Task: estimate the DFT (LDA) result for HfTi2SiC4 (P3m1).
Answer: bulk modulus B 181 GPa

Q: What does DFT-HSE06 give for In3SbTe2 (Immm, #71) (P = 2 GPa) (remark: without LO-TO splitting)?
A: The highest phonon wavenumber at q = 0 (without LO–TO splitting) is 139 cm-1.

Q: What does PET-OMAD-S (machine-learned potential) give for thallium rubidium bismuth sulfide (TlRbBi2S4) (C2, #5) (remark: without LO-TO splitting)?
A: The highest phonon wavenumber at q = 0 (without LO–TO splitting) is 269 cm-1.

Task: estimate the TM result for AgGa3 (P4/mmm).
Answer: volume 16.9 Å³/atom

Q: What does DFT-HSE06 give for EuCa3Zn2 intermetallic (P4mm, #99) (remark: without LO-TO splitting)?
A: The highest phonon wavenumber at q = 0 (without LO–TO splitting) is 161 cm-1.

Q: What does DFT-PBEsol give for ordered Ga0.25Al0.75As0.25Sb0.75 (Amm2, #38) (P = 1 GPa)?
A: The lowest q = 0 optical phonon frequency ν_opt (minus sign if imaginary) is 42.48 cm-1.

Task: estimate the r2SCAN+D3(BJ) result for Zr3RhAl3Sn2 intermetallic (P-62m, #189).
Answer: DOS within ~0.2 eV of EF 0.791 states/eV per atom

Q: What does HISS+SOC give for rock salt HfC (Fm-3m, #225) (+3% biaxial strain in (111), no Poisson relaxation)?
A: The DOS within ~0.2 eV of EF is 0.091 states/eV per atom, the E_strained − E_unstrained is 42.66 meV atom⁻¹ and the avg. in-plane stress (+ = tension) is 17.33 GPa.

Q: What does DFT-PBEsol give for AlPS4 (I-4)?
A: The c13 is 23.31 GPa, the c33 is 40.77 GPa, the c44 is 26.89 GPa, the Hill-averaged Poisson ratio is 0.226, the polycrystalline longitudinal sound velocity is 4.438 km s⁻¹ and the polycrystalline transverse sound velocity is 2.641 km s⁻¹.

Q: What does PBEsol+DMFT give for Mg4Sc4CoNi intermetallic (Cmmm, #65)?
A: The largest long-lived d-shell local moment in the paramagnetic state is 0.348 μB, the instantaneous d-shell moment (maximum over sites) is 1.464 μB and the QP mass enhancement is 1.212.

Q: What does TPSS give for yttrium niobium oxide (YNbO4) (I4_1/amd, #141)?
A: The computed min. direct gap is 4.305 eV.
Measurements on YNbO4 (monoclinic fergusonite, C2/c) find a band gap of 4.55 eV (powder, UV-vis diffuse reflectance).

Q: What does PBEsol+DMFT give for CrVO4-type InVO4?
A: The largest long-lived d-shell local moment in the paramagnetic state is 0.031 μB and the instantaneous d-shell moment (maximum over sites) is 1.476 μB.

Q: What does DFT (LDA) give for rubidium potassium aluminum fluoride (RbKAlF5) (Pmmm, #47) (strained +4.5% in shear between [010] and [100])?
A: The E_strained − E_unstrained is 1.801 meV atom⁻¹ and the shear stress component is 0.817 GPa.

Task: estimate the r2SCAN+SOC result for ZrReSeTe3 (P3m1).
Answer: DOS within ~0.2 eV of EF 0.576 states/eV per atom

Task: estimate the PET-OMAD-S (machine-learned potential) result for Hf2B3C (Imm2, #44).
Answer: lowest q = 0 optical phonon frequency ν_opt (minus sign if imaginary) 153.2 cm-1

Q: What does DFT-PBEsol give for MgNbRuIr (F-43m)?
A: The G_VRH is 108.8 GPa, the VRH-averaged elastic modulus E is 280.6 GPa, the c11 is 359.6 GPa, the c12 is 153.8 GPa, the c44 is 112.9 GPa and the Hill-averaged Poisson ratio is 0.290.